Computed values

Within r2SCAN+rVV10, Sr3Hg9TeS11 (P1) is found to have an average volume per atom of 26 Å^3/atom.
AgScTe₂ (P3m1, #156) was studied in r2SCAN+rVV10, where its average volume per atom equals 29 Å^3/atom.
Within PBEsol, Zr₃TaN₄ (Pm3̄m, #221) is found to have an average volume per atom of 11 Å^3/atom.
Within r2SCAN, Ti6VZn3Ga6Al12 (R-3) is found to have an average volume per atom of 15 Å^3/atom.
Sr₃LaAl₂Ta₂O₁₂ (Pn3̄m, #224) was studied in r2SCAN, where its average volume per atom equals 12 Å^3/atom.
Within r2SCAN+rVV10, ZnSb₂O₄ (zinc antimonite) (Pbcm, #57) is found to have an average volume per atom of 16 Å^3/atom. Experiment gives ZnSb2O4 (P42/mbc) a volume of 15.28 Å³/atom (diffraction).
Within r2SCAN, ZrVZn₄ (P6₃mc, #186) is found to have an average volume per atom of 15 Å^3/atom.
MgPH (C2, #5) was studied in r2SCAN, where its average volume per atom equals 17 Å^3/atom.
Within r2SCAN+rVV10, SrBi₂Se₄ (Imma, #74) is found to have an average volume per atom of 31 Å^3/atom.
Within r2SCAN+rVV10, Li5Tl4Ag4Zn2In5S20 (I-4) is found to have an average volume per atom of 23 Å^3/atom.
Bi2SnO4 (I4/mmm) was studied in optB86b-vdW, where its average volume per atom equals 18 Å^3/atom.
Within r2SCAN, TlMg₅Cd₂InTe₈ (P2₁/m, #11) is found to have an average volume per atom of 35 Å^3/atom.
Na2Sr3LaCuZn4Si5 (R3m) was studied in r2SCAN+rVV10, where its average volume per atom equals 22 Å^3/atom.
NaCuMgTe₂ (P3m1, #156) was studied in r2SCAN, where its average volume per atom equals 27 Å^3/atom.
NaLi₂SF (P3m1, #156) was studied in r2SCAN+rVV10, where its average volume per atom equals 15 Å^3/atom.
ordered CdTe₀.₅S₀.₅ (P3m1, #156) was studied in r2SCAN+rVV10, where its average volume per atom equals 30 Å^3/atom.
Zr8Rh4PdCu3Sn8 (P-4) was studied in r2SCAN, where its average volume per atom equals 21 Å^3/atom.
Within r2SCAN+U, LaMn₃Ti₄O₁₂ (Im3̄, #204) is found to have an average volume per atom of 11 Å^3/atom.
KBa2NbO4(O2) (C2/c) was studied in r2SCAN, where its average volume per atom equals 19 Å^3/atom.
Within r2SCAN, Zr₁₀Ga₄Sn₃N (P31m, #157) (NSP calculation) is found to have an average volume per atom of 20 Å^3/atom.
Within r2SCAN, Li2O (P42/mnm) is found to have an average volume per atom of 9 Å^3/atom. Experiment gives Li2O (Fm-3m) a volume of 8.26 Å³/atom (diffraction).
ordered Ba₀.₅Sr₀.₅HfO₃ (Fm3̄m, #225) was studied in r2SCAN, where its average volume per atom equals 14 Å^3/atom.
Li₃Zn₂Al₇Sb₄Te₈ (P1, #1) was studied in r2SCAN+rVV10, where its average volume per atom equals 29 Å^3/atom.
NaMg₂Ti₂Nb₆N₁₁ (R3̄m, #166) was studied in r2SCAN, where its average volume per atom equals 10 Å^3/atom.